When an isolated sheet of rhombohedral indium monosulfide [R3m] (2-layer-thick film) is calculated with HSE06@PBE, the calculated band gap is 2.1 eV. Measurements on bulk InS (orthorhombic, Pnnm) find a band gap of 2.11 eV (single crystal, 10 K, optical absorption).
When a neutral lithium vacancy defect in rock-salt lithium fluoride (lithium-rich, 54 atoms/cell) is calculated with LDA (remark: doubtful: it includes the strain energy of another functional's geometry), the defect formation energy is 7.1 eV.
When a neutral Ge vacancy in GeSi5 [C2/m] (36-atom cell, Ge-rich) is calculated with LDA, the defect formation energy is 3.1 eV.
We ran rev-vdW-DF2 on the (010) surface of Hf2TaC3 [Immm] (9.1 Å film) and found that its density of states within about 0.2 eV of the Fermi level is 0.207 states/eV per atom.
We ran r2SCAN on monoclinic niobium diantimonide(010) [C2/m] (film 3.6 angstroms in thickness) and found that its density of states within about 0.2 eV of the Fermi level is 0.639 states/eV per atom.
We ran r2SCAN on chalcopyrite silver thiogallate(110) [I-42d] (film 10.0 angstroms in thickness) and found that its surface energy is 0.5 J/m2.
We ran PBE+D3(BJ) on wurtzite cadmium sulphide and found that its volume is 25 Å³/atom. In experiments on it, the volume is 25.12 Å³/atom (diffraction).
When orthorhombic Si2CGe(110) [Pmc2_1] (film 6.0 angstroms in thickness) is calculated with PBE, the ionization energy is 4.9 eV.